Computed values

GGA-PBEsol gives bcc Nb (external pressure of 5 GPa) a volume per atom of 17.0 Å^3/atom. Experimentally, Nb (Im-3m) at ambient pressure has a volume of 17.98 Å³/atom (diffraction).
GGA-PBE predicts that Li4ICl3 in Pm-3m has a volume per atom of 20.1 Å^3/atom.
DFT-LDA predicts that tetragonal NbRe2 in I4/mmm, #139 has a volume per atom of 15.4 Å^3/atom.
r²SCAN predicts that K in Im-3m has a volume per atom of 76.5 Å^3/atom. Measurements on it find a volume of 72.23 Å³/atom (78 K, diffraction).
GGA-PBEsol gives CsCl-type RuAl (external pressure of 2.5 GPa) a volume per atom of 13.0 Å^3/atom. Experiment gives RuAl (Pm-3m) at ambient pressure a volume of 13.39 Å³/atom (diffraction).
GGA-PBEsol gives NaCl-type LaSe a volume per atom of 27.3 Å^3/atom. In the lab, LaSe (Fm-3m) shows a volume of 27.60 Å³/atom (diffraction).
r²SCAN gives tetragonal BeZnS2 in P-4m2, #115 a volume per atom of 16.9 Å^3/atom.
GGA-PBEsol gives NaCl-type RbH a volume per atom of 26.0 Å^3/atom. In experiments on it, the volume is 27.50 Å³/atom (diffraction).
GGA-PBEsol predicts that trigonal BaMg2Sb2 in P-3m1, #164 (-0.8% (0001) biaxial strain) has a volume per atom of 31.3 Å^3/atom. When unstrained BaMg2Sb2 (P-3m1) is measured, the volume is 31.92 Å³/atom (diffraction).
PET-OMAD-S (machine-learned potential) gives cubic YB6 in Pm-3m, #221 (external pressure of 7.5 GPa) a volume per atom of 9.2 Å^3/atom.
GGA-PBE gives B2 MgTl a volume per atom of 25.0 Å^3/atom. Experiment gives it a volume of 23.88 Å³/atom (diffraction).
GGA-PBE predicts that rock-salt BaS in Fm-3m has a volume per atom of 34.1 Å^3/atom. In the lab, it shows a volume of 32.58 Å³/atom (diffraction).